Computed values

Experimentally, CuGaCl4 (P-42c) has a volume of 24.90 Å³/atom (288 K, diffraction). Calculations on CuGaCl$_{4}$ (C2/m) with PBE+D3(BJ) yield a volume of 21 Å³/atom. Calculations on Ti$_{2}$GaAl (Cmmm) ((100)-plane biaxial strain: +1.5%) with GGA-PBEsol yield a density of states within about 0.2 eV of the Fermi level of 0.842 states/eV per atom, a mean Fermi velocity of 3.228 10⁵ m/s, an energy relative to the unstrained cell of 4.345 meV/atom and a mean in-plane stress, positive in tension of 3.414 GPa. Calculations on NaFeAsO$_{4}$ (Pnma) with PBEsol+U (remark: not the ground state) yield a largest spin moment on one atom of 3.715 μB. Calculations on ZrTi$_{2}$N$_{3}$ (P-3m1) ((10-10)-plane biaxial strain: -1.5%) with GGA-PBEsol yield a lattice constant c of 7.378 Å, a density of 6.373 g/cm³, a mean distance to the nearest neighbour of 2.126 Å, a shortest distance from N to its first shell of neighbours of 2.106 Å, a longest distance from N to its first shell of neighbours of 2.233 Å and a strain normal to the (10-10) plane of 1.051 %. Calculations on HfTiSi4 (Amm2) (-1% uniaxial strain along [001]) with GGA-PBEsol yield a volume of 15 Å³/atom. Calculations on TaRu (P4/mmm) (+2% biaxial strain in the (001) plane) with GGA-PBE yield a density of states within about 0.2 eV of the Fermi level of 1.136 states/eV per atom, a mean Fermi velocity of 4.250 10⁵ m/s, an energy relative to the unstrained cell of 13.67 meV/atom and a mean in-plane stress, positive in tension of 5.757 GPa. With Stillinger-Weber (force field), we obtain for HgZnSeTe (R3m) (-1% uniaxial strain along [0001]) a lowest optical phonon at the zone centre (negative if imaginary) of 56.56 cm⁻¹. With GGA-PBEsol, we obtain for diindium monoxide (In$_{2}$O) (Pn-3m) a lowest optical phonon at the zone centre (negative if imaginary) of -92.93 cm⁻¹.